Computed values

Task: estimate the LDA (VWN) result for Mn₂TaP₂ (I4/mmm).
Answer: calculated band gap 0.00 eV

Task: estimate the r2SCAN result for SnHgCu₂S₄ (I-42m) (-3% uniaxial strain along [100]).
Answer: calculated band gap 0.00 eV
Experiment gives unstrained SnHgCu2S4 (I-42m) an optical gap of 0.9 eV (at an unstated temperature).